[r2SCAN] Ti2NbZnN [P4/mmm]: average atomic basin volume of titanium from Bader analysis = 11.5 Å3, average atomic basin volume of niobium from Bader analysis = 16.9 Å3, average atomic basin volume of zinc from Bader analysis = 19.8 Å3, average atomic basin volume of nitrogen from Bader analysis = 10.7 Å3
[r2SCAN+rVV10] Ta3Te4S2 [#156]: average atomic basin volume of tantalum from Bader analysis = 15.0 Å3, average atomic basin volume of tellurium from Bader analysis = 32.1 Å3, average atomic basin volume of sulfur from Bader analysis = 27.2 Å3
[r2SCAN+rVV10] SrMg2BiSb [#156]: energy offset between the first and second valence bands = 0.00 eV
[r2SCAN] SrIrIn2 [#63]: absorptive part of the interband relative permittivity at 3 eV = 10, absorptive part of the interband relative permittivity at 5 eV = 4.8
[r2SCAN] ZrRhIrIn [I-4m2]: average interband ε₂ between 800 and 2500 nm = 15
[r2SCAN] Ni10Ga3Al3 [#6]: per-atom electron population of the occupied Ni(3d) states = 8.9, centroid of the occupied Ni 3d PDOS (EF = 0) = -2.22 eV, per-atom electron population of the occupied Ga(4s) states = 1.2, centroid of the occupied Ga 4s PDOS (EF = 0) = -7.81 eV, per-atom electron population of the occupied Ga(4p) states = 2.5, centroid of the occupied Ga 4p PDOS (EF = 0) = -4.61 eV
[r2SCAN] SrPt4Ga6 [#187]: DOS at EF = 0.38 per eV per atom
[r2SCAN] Y4Zn5Si6 [Cmc21]: average atomic basin volume of yttrium from Bader analysis = 15.6 Å3, average atomic basin volume of zinc from Bader analysis = 15.8 Å3, average atomic basin volume of silicon from Bader analysis = 24.3 Å3
[r2SCAN] La6SbO12 [R-3]: ΔEf = -3.25 eV atom⁻¹
[r2SCAN] Am2CrGa6 [Fm-3m]: absorption cross section per unit volume of a small sphere in water from 400 to 700 nm = 14 μm²/μm³, absorption cross section per unit volume of a small sphere in water from 700 to 1350 nm = 4.3 μm²/μm³
[r2SCAN] Ag2HgGeF8 [P2/m]: energy above the ground-state hull = 25 meV atom⁻¹, cohesive energy per atom = 3.34 eV atom⁻¹, density = 5.79 g/cm³, formation energy E_f calculated with spin–orbit coupling (SOC) = -1.913 eV atom⁻¹
[r2SCAN] Ba3PuZr2O9 [#164]: mean atomic volume = 15.6 A^3/atom
[r2SCAN+rVV10] Sr3GaP3 [#64]: average atomic basin volume of strontium from Bader analysis = 20.1 Å3, average atomic basin volume of gallium from Bader analysis = 13.8 Å3, average atomic basin volume of phosphorus from Bader analysis = 36.9 Å3
[HSE06] EuAgSb [#194]: calculated electronic band gap = 0.00 eV
[r2SCAN] La2AuAl2 [C2/m]: CIE 1976 lightness = 79, CIELAB a* = 1, CIELAB b* = 0.00, chroma C* = 1
[r2SCAN+rVV10] Sr4AsPCl2 [#10]: energy above the ground-state hull = 19 meV atom⁻¹, cohesive energy per atom = 4.11 eV atom⁻¹, density = 3.64 g/cm³
[r2SCAN] LaYSbO2 [#107]: O quadrupolar coupling constant CQ (absolute value) = 0.790 MHz, O NQR frequency ν_NQR (highest line) = 0.230 MHz
[r2SCAN] TaPd5Zn [#123]: spectral reflectance R(λ) at 450 nm = 60 %, spectral reflectance R(λ) at 550 nm = 63 %, spectral reflectance R(λ) at 633 nm = 58 %, spectral reflectance R(λ) at 650 nm = 57 %
[r2SCAN with spin–orbit coupling] TlZrS2F [#11]: spin splitting ΔEVB = 0.00 meV, coefficient α of the SOC-induced valence-band spin splitting = 0.00 eV Å, spin splitting of the conduction band = 0.00 meV, conduction-band spin-splitting constant α = 0.00 eV Å
[r2SCAN] manganese diboride [#71]: mean atomic volume = 7.3 A^3/atom; vs measured: MnB2 (P6/mmm): volume = 7.92 Å³/atom (diffraction)
[r2SCAN] La2BC2 [#12]: main component Vzz of the EFG tensor at La = 22.3 ×10²¹ V/m², EFG asymmetry parameter η at the La site = 0.08, La quadrupolar coupling constant CQ (absolute value) = 111 MHz, La NQR frequency ν_NQR (highest line) = 23.8 MHz, main component Vzz of the EFG tensor at B = -3.05 ×10²¹ V/m², EFG asymmetry parameter η at the B site = 0.01
[r2SCAN] V2Ru3Ga [#123]: shortest V–Ru bond length = 2.55 Å, shortest Ru–Ga bond length = 2.62 Å
[r2SCAN] RbTcF5 [#15]: Tc quadrupolar coupling constant CQ (absolute value) = 58.1 MHz, Tc NQR frequency ν_NQR (highest line) = 9.69 MHz
[r2SCAN] Y2Mo2Si2C [#12]: average interband ε₂ between 800 and 2500 nm = 29
[HSE06] K2CaZr(C2O4)4·8H2O [#82]: calculated electronic band gap = 4.91 eV
[r2SCAN] WCr4Ir [#216]: absorptive part of the interband relative permittivity at 3 eV = 20, absorptive part of the interband relative permittivity at 5 eV = 19
[r2SCAN] Sc6Ru5Al7 [P63/mcm]: magnetization = 0.018 T, spin polarization of the density of states at the Fermi level = 2 %
[r2SCAN] CdSe2O5 [#15]: dE_g/dP = 70.3 meV/GPa, calculated change in band gap per unit volumetric strain = -2.23 eV, calculated hydrostatic deformation potential of the lowest direct gap (dE/d ln V) = -0.95 eV, bulk modulus under hydrostatic loading = 31.7 GPa
[r2SCAN] HoCuIn [#189]: ε1 at 633 nm = -0.57, imaginary part of the dielectric function at 633 nm = 16
[r2SCAN+rVV10] Ca8Bi5P [#82] (remark: metallic, and in good metals electrons carry most of the heat): Pugh's ratio B/G = 2.32, P-wave velocity VP = 3.38 km/s, vt = 1.77 km/s, average sound velocity = 1.98 km/s, Debye characteristic temperature = 189 K, κ_min = 0.40 W/(m·K)
[r2SCAN+rVV10] CsKHI3 [#63]: energy above the ground-state hull = 66 meV atom⁻¹, cohesive energy per atom = 2.52 eV atom⁻¹, density = 3.51 g/cm³, formation energy E_f calculated with spin–orbit coupling (SOC) = -1.105 eV atom⁻¹
[r2SCAN] Sc2PSe [#166]: absorptive part of the interband relative permittivity at 3 eV = 8.1, absorptive part of the interband relative permittivity at 5 eV = 9.9